Simulation summary

[r2SCAN meta-GGA] NaAl(CO₃)₂ [R3, rhombohedral]: average volume per atom = 10.3 Å³/atom
[HSEsol] KGaI4 [P21/c]: average volume per atom = 43.7 Å³/atom; vs measured: volume = 43.47 Å³/atom (diffraction)
[DFT (PBE)] Ni2Mn5O12 [P-1]: average volume per atom = 10.1 Å³/atom
[HSE06 hybrid DFT] PbAl₂O(BO₃)₂ [R32, rhombohedral]: average volume per atom = 14.2 Å³/atom
[r2SCAN+D4] Cu2SO4 [Fddd]: average volume per atom = 12.2 Å³/atom
[DFT (PBE)] Gd₂ZnS₄ [Fd3̄m, cubic]: average volume per atom = 24.5 Å³/atom
[r2SCAN meta-GGA] Hf5Rh2Au4Sn6 [Cm]: average volume per atom = 22.8 Å³/atom
[r2SCAN meta-GGA] Cs₃MnO₃ [P1̄, triclinic]: average volume per atom = 23.6 Å³/atom